Calculations on trigonal Al2Ga3In3Sb8 in P3m1, No. 156 with PET-OMat-S (machine-learned potential) yield a formation enthalpy of -0.11 eV per atom.
With DFT (LDA), we obtain for orthorhombic RuPbSe4 in Cmmm, No. 65 (remark: doubtful: it includes the strain energy of another functional's geometry) a formation enthalpy of 0.11 eV per atom.
With DFT (r2SCAN), we obtain for HgZn2SeTe2 in P3m1 a formation enthalpy of -0.48 eV per atom.
Calculations on monoclinic Sb2Ga3As5 in Cm, No. 8 with DFT (PBE) (remark: doubtful: the cells may differ in a second way, such as a distortion that only some of them made, so their differences needn't come from the stated change) yield a formation enthalpy of -0.11 eV per atom.
With MACE-MPA-0 (machine-learned potential), we obtain for orthorhombic Co2MoTiSi2 in Pmn2_1, No. 31 a formation enthalpy of -0.70 eV per atom.
Calculations on YAlP2 in P3m1 with DFT (PBE) yield a formation enthalpy of -0.74 eV per atom.
Calculations on orthorhombic Ti2ScKO6 in Amm2, No. 38 with r2SCAN+rVV10 (remark: doubtful: it includes the strain energy of another functional's geometry) yield a formation enthalpy of -3.26 eV per atom.
With AM05, we obtain for tetragonal GaBP2 in P-4m2, No. 115 a formation enthalpy of -0.22 eV per atom.
With WC, we obtain for rhombohedral Al3GaO6 in R-3, No. 148 (R-3 order with 12% unlike pairs) (remark: doubtful: it includes the strain energy of another functional's geometry) a formation enthalpy of -2.84 eV per atom.
With PET-MAD-S 1.6 (machine-learned potential), we obtain for hexagonal Ti3Ge2Si in P6_3/mmc, No. 194 a formation enthalpy of -0.50 eV per atom.
Calculations on orthorhombic W3ZrSi4 in Pmm2, No. 25 with BLYP (remark: doubtful: it includes the strain energy of another functional's geometry) yield a formation enthalpy of 0.12 eV per atom.
Calculations on Sr2NbSnO6 in I4/m with DFT (PBEsol) yield a formation enthalpy of -2.58 eV per atom.
Calculations on trigonal ZnHgCdTe3 in P3m1, No. 156 with PBE+D3 (remark: doubtful: it includes the strain energy of another functional's geometry) yield a formation enthalpy of -0.29 eV per atom.
Calculations on cubic GdTh in Pm-3m, No. 221 with SevenNet-0 (machine-learned potential) (remark: not the ground state) yield a formation enthalpy of 0.12 eV per atom.
With RPBE, we obtain for orthorhombic GaZrSrSb in Amm2, No. 38 (remark: doubtful: it includes the strain energy of another functional's geometry) a formation enthalpy of -0.41 eV per atom.
With PBE+D3(BJ), we obtain for In2Ga2AlP5 in R3m a formation enthalpy of -0.36 eV per atom.
With DFT (r2SCAN), we obtain for tetragonal AuMn3La2Si4 in P-4m2, No. 115 (remark: doubtful: it includes the strain energy of another functional's geometry) a formation enthalpy of -0.54 eV per atom.
With PET-OMat-S (machine-learned potential), we obtain for CeCo2Ga2 in I4/mmm a formation enthalpy of -0.38 eV per atom.
With RPBE, we obtain for rhombohedral GeSi9 in R3m, No. 160 (remark: doubtful: it includes the strain energy of another functional's geometry) a formation enthalpy of 0.02 eV per atom.
With PET-OMAD-S+D3(BJ) (machine-learned potential), we obtain for trigonal Hg2CdSeTe2 in P3m1, No. 156 a formation enthalpy of -0.16 eV per atom.
With PET-OMAD-S+D3(BJ) (machine-learned potential), we obtain for beta-Si3N4 a formation enthalpy of -1.33 eV per atom. Experiment gives it a formation enthalpy of -828 kJ/mol (powder, 298.15 K, fluorine combustion calorimetry).
Calculations on trigonal NiCo2Si6 in P-3m1, No. 164 with DFT (LDA) yield a formation enthalpy of -0.59 eV per atom.
Calculations on NbWSSe3 in P3m1 with DFT (r2SCAN) (remark: doubtful: it includes the strain energy of another functional's geometry) yield a formation enthalpy of -0.83 eV per atom.
Calculations on InGa2AlSb4 in Pmm2 with DFT (r2SCAN) yield a formation enthalpy of -0.23 eV per atom.
With MACE-MPA-0 (machine-learned potential), we obtain for orthorhombic CoRu3 in Pmm2, No. 25 a formation enthalpy of 0.09 eV per atom.
With DFT (r2SCAN), we obtain for orthorhombic HgCu2SiTe4 in Ama2, No. 40 a formation enthalpy of -0.12 eV per atom.
With TPSS, we obtain for 6H-GeC in P6_3mc, No. 186 (started as P63mc (form 2)) (remark: doubtful: it includes the strain energy of another functional's geometry) a formation enthalpy of 0.38 eV per atom.
Calculations on PbSn3O4 in Cm with r2SCAN+rVV10 yield a formation enthalpy of -1.30 eV per atom.
Calculations on monoclinic Ge2Si5C5 in Cm, No. 8 with PET-OMAD-S (machine-learned potential) yield a formation enthalpy of 0.54 eV per atom.
With DFT (PBEsol), we obtain for β-Ge3N4 (remark: doubtful: it includes the strain energy of another functional's geometry) a formation enthalpy of -0.19 eV per atom. As measured, Ge3N4 (phase not stated) has a formation enthalpy of -15.7 kcal/mol (298 K).
Calculations on trigonal Hf2TaC3 in P-3m1, No. 164 with DFT (PBEsol) yield a formation enthalpy of -0.95 eV per atom.
With r2SCAN+rVV10, we obtain for trigonal Cd2Sb2O5 in P-3m1, No. 164 (remark: doubtful: it includes the strain energy of another functional's geometry) a formation enthalpy of -1.08 eV per atom.